zinc-blende CdS [F-43m], -2.4% biaxial strain in the (001) plane / DFT-PBE / atomic volume: 25.7 Å3/atom; vs experiment: unstrained CdS (F-43m): volume = 24.81 Å³/atom (diffraction)